V3O3(PO4) [R3m] by r2SCAN+U (remark: has imaginary modes; without LO-TO splitting) → ω_max(Γ) 1091 cm-1
La2OSeF2 [P63/m] by r2SCAN meta-GGA (remark: without LO-TO splitting) → ω_max(Γ) 495 cm-1
NaErS2 [R-3m] by r2SCAN meta-GGA (remark: without LO-TO splitting) → ω_max(Γ) 286 cm-1
lithium manganese vanadium fluoride LiMnVF6 [P321] by r2SCAN+U (remark: without LO-TO splitting) → ω_max(Γ) 587 cm-1
Cs2PoBr6 [Fm-3m] by r2SCAN+rVV10 (remark: without LO-TO splitting) → ω_max(Γ) 180 cm-1
As2Se2S [R-3m] by r2SCAN+rVV10 (remark: without LO-TO splitting) → ω_max(Γ) 267 cm-1
Ba2(O2)F2 [C2/m] by r2SCAN meta-GGA (remark: without LO-TO splitting) → ω_max(Γ) 881 cm-1
Ag2CdGeS4 [Pmn21] by r2SCAN meta-GGA (remark: without LO-TO splitting) → ω_max(Γ) 385 cm-1
L21 Co2CrGa by r2SCAN meta-GGA (remark: without LO-TO splitting) → ω_max(Γ) 265 cm-1
Mn2TeS6 [C2/m] by r2SCAN+rVV10 (remark: without LO-TO splitting) → ω_max(Γ) 366 cm-1
vacancy-ordered double perovskite Rb2TiBr6 by r2SCAN+rVV10 (remark: without LO-TO splitting) → ω_max(Γ) 255 cm-1
SrV3(BO3)4 [P1] by PBEsol+U (remark: without LO-TO splitting) → ω_max(Γ) 1322 cm-1
LiClO4·H2O [C2/c] by r2SCAN meta-GGA (remark: without LO-TO splitting) → ω_max(Γ) 3693 cm-1
cobalt platinum iridium oxide CoPtIrO6 [P-31c] by r2SCAN+U (remark: without LO-TO splitting) → ω_max(Γ) 650 cm-1
LaBiSnO6 [P-31c] by r2SCAN meta-GGA (remark: without LO-TO splitting) → ω_max(Γ) 624 cm-1
As2S3 [Pnma] by r2SCAN+rVV10 (remark: has imaginary modes; without LO-TO splitting) → ω_max(Γ) 401 cm-1
KBe2(BO3)F2 [R32] by r2SCAN meta-GGA (remark: without LO-TO splitting) → ω_max(Γ) 1313 cm-1
monoclinic Nb12WO33 by r2SCAN meta-GGA (remark: without LO-TO splitting) → ω_max(Γ) 1008 cm-1 [measured: highest zone-centre phonon 992 cm⁻¹ (powder, Raman spectroscopy)]
barium iron nitride BaFeN2 [Cmce] by r2SCAN meta-GGA (remark: without LO-TO splitting) → ω_max(Γ) 781 cm-1
Ca2GeSe3 [Immm] by r2SCAN+rVV10 (remark: has imaginary modes; without LO-TO splitting) → ω_max(Γ) 222 cm-1
Sr2PdTeO6 [C2/m] by r2SCAN meta-GGA (remark: without LO-TO splitting) → ω_max(Γ) 725 cm-1
Ga2Se2S [Cc] by r2SCAN meta-GGA (remark: without LO-TO splitting) → ω_max(Γ) 325 cm-1
delafossite YbAgO2 by r2SCAN meta-GGA (remark: without LO-TO splitting) → ω_max(Γ) 606 cm-1
strontium gold phosphide SrAu2P4 [Fddd] by r2SCAN meta-GGA (remark: without LO-TO splitting) → ω_max(Γ) 453 cm-1